## rhombohedral Ni2ZrSrSb2 (space group R3m, #160)
PBE results
volume: 22.5 Å³/atom

## SnSiO4 (space group C2)
PET-OMat-S+D3(BJ) (machine-learned potential) results
volume: 17.6 Å³/atom

## Hf2Zr2CN3 (space group R3m), +3% uniaxial strain along [0001]
PBEsol results
volume: 12.0 Å³/atom

## orthorhombic Sn2SeS (space group Pmc2_1, #26)
rev-vdW-DF2 results
volume: 26.0 Å³/atom

## TiO2 (space group P3121), +3.6% biaxial strain in the (0001) plane
GFN1-xTB (tight binding) results
volume: 17.5 Å³/atom
experiment: unstrained TiO2 (P42/mnm): volume 10.41 Å³/atom (diffraction)

## monoclinic ZnCdMgO3 (space group Cm, #8)
PBEsol results
volume: 13.1 Å³/atom

## B2 WMo (space group Pm-3m)
PBEsol results
volume: 15.5 Å³/atom

## tetragonal Mg6N2PSb (space group P4/mmm, #123)
PET-OMat-S (machine-learned potential) results
volume: 15.7 Å³/atom

## FeCoAgPb (space group F-43m), at 12 GPa
CHGNet 0.3.0 (machine-learned potential) results
volume: 15.4 Å³/atom

## cubic NbP (space group Fm-3m, #225)
PBEsol results
volume: 15.8 Å³/atom

## rhombohedral CuCsF2 (space group R-3m, #166)
PBEsol+U results
volume: 16.6 Å³/atom

## trigonal Mo3Ti2NbN6 (space group P3m1, #156), under an applied pressure of 7.5 GPa
r2SCAN results
volume: 9.7 Å³/atom

## NiAs-type MoN, uniaxial [0001] strain of +2.25%
SevenNet-l3i5 (machine-learned potential) results
volume: 10.3 Å³/atom
experiment: unstrained MoN (P63mc): volume 10.01 Å³/atom (diffraction)

## monoclinic Ti5CN4 (space group C2/m, #12)
PBEsol results
volume: 9.4 Å³/atom

## monoclinic Mo3W5 (space group P2, #3), under an applied pressure of 4 GPa
r2SCAN results
volume: 15.7 Å³/atom

## tetragonal Al2PtCo (space group P4/mmm, #123)
PBE results
volume: 13.2 Å³/atom

## tetragonal NbAs (space group I4_1md, #109)
PBE results
volume: 17.7 Å³/atom
experiment: volume 17.39 Å³/atom (diffraction)

## rock-salt LiCl (space group Fm-3m, #225), (110) in-plane biaxial strain of -1%
PET-OMAD-S (machine-learned potential) results
volume: 16.0 Å³/atom
experiment: unstrained LiCl (Fm-3m): volume 17.00 Å³/atom (diffraction)

## orthorhombic Ti3SrBa2O9 (space group Pmm2, #25), uniaxial [001] strain of -2.4%
PBE results
volume: 12.9 Å³/atom

## perovskite BaZrS3 (space group Pnma), +3% biaxial strain in the (100) plane
PET-OMAD-S (machine-learned potential) results
volume: 24.3 Å³/atom

## KLaZr2O6 (space group Pmm2)
MACE-MPA-0 (machine-learned potential) results
volume: 14.8 Å³/atom

## tetragonal SnPb4SeTe4 (space group P4mm, #99)
LDA results
volume: 29.0 Å³/atom

## rhombohedral Co3FeS8 (space group R-3, #148)
PET-OMat-S (machine-learned potential) results
volume: 13.7 Å³/atom

## rhombohedral ZnCu (space group R-3m, #166), (0001) in-plane biaxial strain of +1.5%
MACE-MPA-0 (machine-learned potential) results
volume: 13.4 Å³/atom
experiment: unstrained ZnCu (Pm-3m): volume 12.77 Å³/atom (diffraction)

## ScAlO3 (space group C2/m), -2.25% uniaxial strain along [100]
PET-OMat-S+D3(BJ) (machine-learned potential) results
volume: 11.2 Å³/atom
experiment: unstrained ScAlO3 (Pnma): volume 9.30 Å³/atom (293 K, diffraction)

## orthorhombic PbO (space group Pmn2_1, #31)
LDA results
volume: 17.6 Å³/atom
experiment: PbO (P4/nmm): volume 19.83 Å³/atom (295 K, diffraction)

## monoclinic ZnCd2MgO4 (space group Cm, #8), uniaxial [100] strain of -2.25%
MACE-MPA-0 (machine-learned potential) results
volume: 14.5 Å³/atom

## MgZnO2 (space group P3m1), P3m1 order with 12% unlike pairs
PET-OMAD-S (machine-learned potential) results
volume: 11.9 Å³/atom

## B-type Y2O3
MACE-MPA-0 (machine-learned potential) results
volume: 14.1 Å³/atom
experiment: Y2O3 (Ia-3): volume 14.81 Å³/atom (diffraction)

## tetragonal Sn2Ni2La (space group I4/mmm, #139)
MACE-MPA-0 (machine-learned potential) results
volume: 21.3 Å³/atom

## trigonal Al2GaF9 (space group P-3m1, #164)
PET-MAD-S 1.6 (machine-learned potential) results
volume: 12.2 Å³/atom

## bcc La, under an applied pressure of 4 GPa
PBEsol results
volume: 31.0 Å³/atom
experiment: La (Fm-3m) at ambient pressure: volume 37.03 Å³/atom (diffraction)